Calculated properties

formula  space group  system  measured  theory  remark  result
AgUF6  Ia-3  -  -  r2SCAN+U  -  average volume per atom 15.7 Å³/atom
WFe₂O₆  No. 98  -  WFe2O6 (Pbcn): volume 10.59 Å³/atom (diffraction)  DFT (PBE)  -  average volume per atom 39.7 Å³/atom
Dy3TiBi5  P63/mcm  compare: mixture  -  RPBE  4f levels left out  V_RPBE 28.50 Å³/atom; RPBE formation energy -0.567 eV per atom
FeBrF₂  No. 129  -  -  r2SCAN+rVV10  -  ρ 3.76 g/cm3; formation energy ΔE_cp relative to the most competing phases 66 meV atom⁻¹; cohesive energy E_c 3.97 eV per atom
WPbBa₂O₆  No. 12  -  -  hybrid DFT (HSE06)  -  calculated bandgap 2.94 eV
Nd2O2Te  P-3m1  -  -  DFT (PBE)  -  formation energy from the elements -2.77 eV per atom
Ac₂S₃  No. 62  -  -  r2SCAN+rVV10  -  formation energy from the elements -2.55 eV per atom
Bi₂O₉S₂  No. 5  -  -  DFT (PBE)  -  ρ 4.92 g/cm3; formation energy ΔE_cp relative to the most competing phases 21 meV atom⁻¹; cohesive energy E_c 4.35 eV per atom
FeMg₂H₅  No. 139  -  -  DFT (r2SCAN)  -  formation energy from the elements -0.28 eV per atom
CuP2  P21/c  -  band gap 1.51 eV (optical absorption edge at room temperature)  DD-r2SCANH with spin-orbit coupling  -  calculated bandgap 1.35 eV
Mn₂NbScSi₂  No. 189  -  -  DFT (r2SCAN)  -  average volume per atom 15.3 Å³/atom
MnCoK₂S₄  No. 70  -  -  DFT (r2SCAN)  -  average volume per atom 24.5 Å³/atom